orthorhombic ordered Ge0.25Sn0.625Si0.125 (No. 35) | GGA-PBEsol | volume 31 Å³ per atom
tetragonal Ti3WAu2 (No. 123) | MACE-MPA-0 (machine-learned potential) | volume 17 Å³ per atom
tetragonal BaI2 (No. 139) | PBEsol+D3 | volume 45 Å³ per atom; vs experimental value: BaI2 (Pnma): volume = 42.18 Å³/atom (diffraction)
orthorhombic Nb3Mo5 (No. 69) | GGA-PBEsol | volume 16 Å³ per atom